Simulation summary

* Y2Cr2CSi2 in C2/m, (100) surface, 4.3 Å film: r2SCAN+rVV10 (remark: doubtful: it includes the strain energy of another functional's geometry) γ_surf 2.18 J m-2
* CaScSb in P4/nmm: OFR2 DOS near E_F (about ±0.4 eV) 0.912 states/eV per atom
* tetragonal Y₅PtAu₄ in P4/mmm, (1 0 1) surface, d_slab = 10.4 Å: HSE06 theoretical energy gap 0.00 eV
* tetragonal Sn₂Si₃C₂Ge₃ in I4̄m2, (1 0 0) surface, d_slab = 7.5 Å: HSE06 theoretical energy gap 0.00 eV
* monoclinic InAl₅P₅Sb in Cm: r2SCAN+rVV10 theoretical largest gap near E_F 1.051 eV, theoretical HOMO-LUMO energy gap ΔE_HL 1.051 eV
* tetragonal BaPdSi₃ in I4mm, point defect Sn_Si (5-fold site), 1 out of 15: r2SCAN+SOC (remark: doubtful: it includes the strain energy of another functional's geometry) substitution energy -0.11 eV
* Hf2CSn in R-3m, V substituting for Hf, 1 in 14: r²SCAN DOS near E_F (about ±0.4 eV) 0.473 states/eV per atom
* Ag3LaGa2O6 in C2/m: r²SCAN E_form -1.65 eV per atom
* orthorhombic Au₂Sn₂Sb in Cmc2₁: PET-OMAD-S (machine-learned potential) (remark: without LO-TO splitting) top zone-centre optical mode 163 cm-1
* YCu3Al2 in Cmcm, neutral Cu-on-Al antisite, 24-atom cell, from the pure elements: GGA-PBEsol energy of formation 0.61 eV
* hexagonal CaMgIn in P6̄2m, (101̄0) surface, d_slab = 13.8 Å: GGA-PBEsol γ_surf 0.91 J m-2
* Al2InGa5As7Sb in Pm: HSE06 (remark: doubtful: it includes the strain energy of another functional's geometry) In₃Ga₅As₇Sb–Al₃Ga₅As₇Sb mixing energy (Pm endmembers as reference) 5.985 meV per atom
* tetragonal CsCuBr₃ (cesium copper tribromide) in I4/mmm: LDA theoretical largest gap near E_F 2.165 eV, theoretical HOMO-LUMO energy gap ΔE_HL 0.227 eV; vs experiment: CsCuBr3 (orthorhombic, face-sharing octahedral dimers, C2221): band gap 1.8 eV (powder, 300 K, diffuse reflectance UV-Vis)
* rhombohedral Pd₃AuSb₈ in R3̄: GGA-PBEsol theoretical energy gap 0.00 eV
* hexagonal YNi₃Si₂ in P6₃/mmc, point defect La_Y, with 25% lanthanum: r²SCAN unit cell dimension a 3.914 Å, unit cell dimension c 13.10 Å, average bond length at the dopant site (14 nearest neighbors) 3.245 Å, volumetric strain based on volume per atom 2.044 %
* tetragonal SrPt₂ZnIn in I4̄m2, point defect Hg_Zn, 1 out of 5: MACE-MPA-0 (machine-learned potential) substitution energy 0.49 eV
* monoclinic V₄W₅ in C2/m: HSE06 theoretical energy gap 0.00 eV
* tetragonal CuO (copper(II) oxide) in I4/m, neutral point defect Hᵢ, 32-atom supercell: r²SCAN DOS near E_F (about ±0.4 eV) 0.519 states/eV per atom
* rhombohedral Cu₈Al₁₅NiO₃₂ in R3̄m: GGA-PBEsol DOS near E_F (about ±0.4 eV) 0.482 states/eV per atom, spin polarization near the Fermi level -66.38 %, largest local spin magnetic moment μ_spin 0.613 μB
* monoclinic La₂Mn₂CGe₂ in C2/m, (0 1 0) surface, d_slab = 8.2 Å: r²SCAN magnetization M 1.01 μB per atom
* Y₂RhGa₃, slab cut parallel to the (101̄0) plane, film thickness ~14 Å, plane indexed on the ordered lattice: HSEsol theoretical energy gap 0.00 eV
* monoclinic FePSe in P2₁/c, (0 0 1) surface, d_slab = 5.3 Å: GGA-PBEsol work function Φ 4.96 eV
* orthorhombic Cu₂TiSeTe₂ in Cmc2₁: LDA (remark: doubtful: it includes the strain energy of another functional's geometry) E_form -0.29 eV per atom
* trigonal La₂Pt₃PdSn₂ in P3m1: MACE-MPA-0 (machine-learned potential) bulk modulus B_0 90 GPa
* monoclinic AgCrTiS₄ in P2/m, point defect Cd_Cr, 1 out of 4: GGA-PBEsol substitution energy 2.01 eV
* BaRhCu₂, slab cut parallel to the (112̄0) plane, ≈8-Å-thick layer with the outermost Cu substituted by Ag, indices in the ordered crystal's lattice basis: LDA DOS near E_F (about ±0.2 eV) 0.581 states/eV per atom
* VTe₄, point defect Mn_V in a sheet, 1 out of 4: GGA-PBEsol work function Φ 4.71 eV
* triclinic TiHf₂NbO₈ in P1, neutral point defect Hfᵢ, 36-site supercell, all Δμ = 0 relative to the elemental phases: LDA (remark: doubtful: it includes the strain energy of another functional's geometry) energy of formation 0.80 eV
* monoclinic In₈P₆AsSb in Pm, neutral point defect Inᵢ, 32-site supercell, all Δμ = 0 relative to the elemental phases: r2SCAN+SOC (remark: doubtful: it includes the strain energy of another functional's geometry) energy of formation 3.23 eV
* HfGe2SiO8 in C2/m, neutral Ge vacancy, 24-atom cell: DD-RSH-CAM theoretical HOMO-LUMO energy gap ΔE_HL 4.361 eV, total magnetization of the cell 4 μB, largest local spin magnetic moment μ_spin 0.837 μB
* Ag, (311) film, about 10 Å thick: GGA-PBEsol work function Φ 4.29 eV
* tetragonal Sr₂SnGe₂ in P4/mbm, neutral point defect V_Sn, 30-atom supercell: r²SCAN (remark: doubtful: the cell's symmetry or starting geometry may have kept it from a lower structure) avg. 1NN radial relaxation around the defect (+ outward, − inward) -0.001 Å, max. displacement of host atoms 0.054 Å